Calculated properties

When bulk PbF2 (cubic, Fm-3m) is measured, the band gap is 5.0 eV. At the DFT-HSE06 level, the (010) surface of alpha-PbF2 in Pnma (7.8 Å film) shows a computed smallest valence-to-conduction band gap at the same k-point of 5.681 eV.
When FeTe (P4/nmm) is measured, the work function is 4.43 eV (film, 10 layers, (001) face, UPS). At the optB88-vdW level, a sheet of PbO-type ferrous telluride (2 monolayers) shows a work function φ of 4.41 eV.
According to DFT-PBEsol, the (1 0 0) surface plane of ordered Sc0.5In0.5N in C2/m, #12 (film thickness 9.7 Å) has a work function φ of 4.02 eV.
According to PET-OMat-S (machine-learned potential), Y2CoAgBi2 in R3m has a polycrystalline shear modulus in the Voigt-Reuss-Hill approximation of 34.20 GPa, a VRH-averaged elastic modulus E of 88.34 GPa, a c11 of 111.6 GPa, a c12 of 53.02 GPa, a c13 of 47.27 GPa and a c33 of 117.6 GPa.
According to DFT-r2SCAN, the (1 0 0) surface plane of AlBP2 in C2/m, #12 (film thickness 5.9 Å) has a computed smallest valence-to-conduction band gap at the same k-point of 0.899 eV.
According to PBE+D3(BJ), ZrSSe in P3m1, #156 has a lattice parameter a of 3.686 Å and a c-axis lattice parameter of 5.885 Å.
At the PET-OMAD-S (machine-learned potential) level, CsRb2Sn3I9 in P-3m1, #164 shows a mean atomic volume of 46.0 Å³/atom.
According to DFT-PBEsol, strontium dihydride in Fm-3m, #225 has a computed smallest valence-to-conduction band gap at the same k-point of 2.670 eV.
In the lab, the (110) surface of InP (F-43m) shows a surface energy of 0.86 J/m² ((110) face, fracture surface energy). At the PBE+D3(BJ) level, the (1 1 0) surface plane of zinc-blende indium monophosphide (film thickness 8.4 Å) shows a surface energy σ of 0.80 J/m2.
According to DFT-r2SCAN, RhCo in R-3m, #166 has a density of states within about 0.2 eV of the Fermi energy of 1.030 states/eV per atom, an average Fermi velocity of 4.205 10⁵ m/s, a spin polarisation near the Fermi level of -62.69 % and a maximum atom-resolved spin moment of 2.122 μ_B.
According to DFT-PBEsol, EuGaAl2As in P3m1, #156 has a lowest q = 0 optical phonon frequency ν_opt (minus sign if imaginary) of 84.31 1/cm.
At the DFT-HSE06 level, ordered Sc0.5Al0.5N in P4/mmm, #123 shows a computed largest energy gap near the Fermi level of 1.824 eV and a computed energy of the lowest unoccupied state relative to the highest occupied state of 1.824 eV.